First-principles data

## MoP in P-6m2, +3.6% uniaxial strain along [11-20]
PBEsol results
volume: 14.4 Å³/atom
observed: unstrained MoP (P-6m2): volume = 14.35 Å³/atom (diffraction)

## KLaSn₂O₆ (potassium lanthanum tin oxide) in #123, (001)-plane biaxial strain: +2.4%
r2SCAN results
volume: 13.9 Å³/atom

## ordered Sr₁.₅Ca₀.₅MnO₃ in #8
PBE+U results
volume: 15.0 Å³/atom

## AuSbSe₂ in #160
PBEsol results
volume: 22.4 Å³/atom

## intermetallic Ag₃Zn₃CdSn in #25, (100)-plane biaxial strain: +1.6%
MACE-MPA-0 (machine-learned potential) results
volume: 19.4 Å³/atom

## NbMoS₃Se in #156
rev-vdW-DF2 results
volume: 19.1 Å³/atom

## ordered Sn₀.₂₅Si₀.₂₅Ge₀.₅ in #156
PET-OMAD-S (machine-learned potential) results
volume: 24.7 Å³/atom

## Pb₃ZrTi₂O₉ (lead zirconium titanium oxide) in #65
SevenNet-0 (machine-learned potential) results
volume: 13.4 Å³/atom

## titanium dioxide in #180
CHGNet 0.3.0 (machine-learned potential) results
volume: 20.2 Å³/atom
observed: TiO2 (P42/mnm): volume = 10.39 Å³/atom (300 K, diffraction)

## C in Ia-3
PBEsol results
volume: 5.6 Å³/atom
observed: C (Fd-3m): volume = 5.67 Å³/atom (303 K, diffraction)

## ordered Ba₀.₅Sr₀.₅Zr₀.₅Ti₀.₅O₃ in #47
PET-OMat-S (machine-learned potential) results
volume: 13.8 Å³/atom

## SnGeSe2 in R-3m
r2SCAN results
volume: 24.7 Å³/atom

## B₂NAs in #115, under uniaxial strain of -1.5% in the [001] direction
rVV10 results
volume: 9.8 Å³/atom

## Zr₃N (zirconium nitride) in #167, (0001)-plane biaxial strain: -0.75%
r2SCAN results
volume: 18.1 Å³/atom

## Mg₃SSe₂ in #156
LDA results
remark: doubtful: the cell isn't fully relaxed
volume: 24.7 Å³/atom

## CsCl-type BePd
r2SCAN results
volume: 11.2 Å³/atom
observed: volume = 11.13 Å³/atom (diffraction)